Computed values

| crystal | symmetry | system | theory | remark | result | observed |
|---|---|---|---|---|---|---|
| Li6BiSb | No. 123 | (1+1) SL | r²SCAN | - | electron effective mass m* 0.34 mₑ | - |
| InGeTe2 | R-3m | - | MACE-MPA-0 (machine-learned potential) | - | volume 29.0 A^3/atom | - |
| Sn2GeSi | No. 160 | - | MS1 | - | density of states N(E) averaged over approximately EF ± 0.2 eV 0.079 states/eV per atom | - |
| ScZrBi | No. 139 | - | r²SCAN | - | calculated band gap 0.00 eV | - |
| Y2CN2O2 | No. 164 | shear strain of +6.75% between the [11-20] and [1-100] directions | r²SCAN | - | ε(0) 11.1 | - |
| CaFCl | No. 166 | - | r2SCAN+D3(BJ) | - | volume 20.2 A^3/atom | CaFCl (P4/nmm): volume 17.23 Å³/atom (diffraction) |
| MgZnCdBeSe4 | No. 82 | - | TASK | - | electron effective mass m* 0.23 mₑ | - |
| CoN | No. 216 | - | HSE06 | - | volume 9.2 A^3/atom | - |
| CaY2Pt2Au | No. 107 | - | r²SCAN | - | volume 21.9 A^3/atom | - |
| Rb2AuCuTe2 | No. 187 | - | PBEsol | - | ΔHf -0.57 eV per atom | - |
| Cs3Rb2AgSb2 | No. 166 | - | HISS | - | calculated band gap 1.70 eV | - |
| AgAlSe2 | No. 115 | +1.5% biaxial (001) strain at constant perpendicular cell length | PBEsol+D3(BJ) | - | elastic strain energy 4.287 meV per atom; avg. in-plane stress (+ = tension) 1.945 GPa | - |
| ZnGeP2 | No. 115 | (001) biaxial strain, ε = +3% | r²SCAN | - | calculated direct gap Eg,dir 0.343 eV | unstrained ZnGeP2 (phase not stated): smallest direct gap 2.46 eV (120 K, thermoreflectance) |
| ZrCuGa | No. 187 | - | PBEsol | - | elastic constant C33 187.8 GPa; elastic constant C44 100.2 GPa; isotropically averaged Drude plasma energy 2.626 eV; free-carrier plasma energy in the ab plane 2.904 eV; free-carrier plasma energy in the c direction 1.954 eV; orientationally averaged ρλ figure of merit 29.96 10⁻¹⁶ Ω m² | - |
| HfPtS2Se2 | No. 156 | - | QSGW | - | calculated band gap 1.26 eV | - |
| SrCdAsI | R-3m | -1% biaxial strain in the (0001) plane | HSE06+D3(BJ) | - | volume 30.3 A^3/atom | - |
| TiAu5 | No. 189 | - | HISS | - | wavenumber of the lowest-lying optical phonon at the Brillouin zone centre (negative if imaginary) 53.01 cm-1 | - |
| Tl2GeSeTe | No. 11 | - | HSE06 | - | calculated band gap 0.89 eV | - |
| Cu2CdSiS2Te2 | No. 5 | - | AM05+U | - | harmonic mean of the directional hole effective masses 0.248 mₑ | - |
| CdHgO2 | No. 166 | - | r²SCAN | - | mass per unit volume 8.604 g/cm³; average nearest-neighbor distance ⟨dNN⟩ 2.075 angstrom; a-axis lattice constant 3.502 angstrom; unit-cell edge length c 18.81 angstrom; mean Cd-site bond distance (CN = 6) 2.322 angstrom | - |
| SnSi4Ge2C | No. 8 | -4.5% biaxial (001) strain at constant perpendicular cell length | r²SCAN | - | elastic strain energy 53.94 meV per atom; avg. in-plane stress (+ = tension) -11.08 GPa | - |
| Ta7Mo | Cmmm | - | r²SCAN | - | wavenumber of the lowest-lying optical phonon at the Brillouin zone centre (negative if imaginary) 94.25 cm-1 | - |
| Sc3GeTe2 | No. 164 | - | PET-OMAD-S (machine-learned potential) | - | Hill shear modulus 45.33 GPa; Young's modulus (Voigt–Reuss–Hill average) 111.6 GPa; elastic constant C11 127.5 GPa; elastic constant C12 30.49 GPa; elastic constant C13 49.14 GPa; elastic constant C33 108.4 GPa | - |
| YSeI | Pmmn | -2% biaxial strain in the (001) plane | r2SCAN+D3(BJ) | - | elastic strain energy 7.345 meV per atom; avg. in-plane stress (+ = tension) -1.684 GPa | - |
| TaNi | No. 129 | at the lattice parameters of TaPd | r²SCAN | - | electron-phonon resistivity at 300 K 26.4 μΩ·cm | - |
| Ni2CuZn5 | I4/mmm | - | vdW-DF-cx | - | density of states N(E) averaged over approximately EF ± 0.2 eV 0.387 states/eV per atom | - |
| Sr2CaPbTe4 | No. 10 | +1.5% [001] uniaxial strain | PBEsol | - | wavenumber of the lowest-lying optical phonon at the Brillouin zone centre (negative if imaginary) 39.64 cm-1; relative permittivity εr (electronic contribution, averaged over directions) 8.142; static refractive index n(0) averaged over directions 2.853 | - |
| B2CO | No. 122 | pressurized to 2.5 GPa | DD-RSH-CAM | - | calculated band gap 5.05 eV | - |
| AlGa3N2Sb2 | No. 156 | - | PBEsol | - | volume 17.7 A^3/atom | - |
| Mg2SiO4 | No. 164 | +3.6% [11-20] uniaxial strain | r²SCAN | without LO-TO splitting | top zone-centre optical mode 979 cm-1 | unstrained Mg2SiO4 (spinel, Fd-3m): highest zone-centre phonon 837 cm⁻¹ (powder, micro-Raman) |
| Hf2CoN | No. 63 | uniaxially strained by -2.4% along [010], zero transverse strain | r²SCAN | - | density of states N(E) averaged over approximately EF ± 0.2 eV 0.610 states/eV per atom; elastic strain energy 8.636 meV per atom; axial stress under uniaxial loading (tensile positive) -8.683 GPa | - |
| InAlP2 | No. 156 | pressurized to 4 GPa | PBEsol | - | volume 21.7 A^3/atom | - |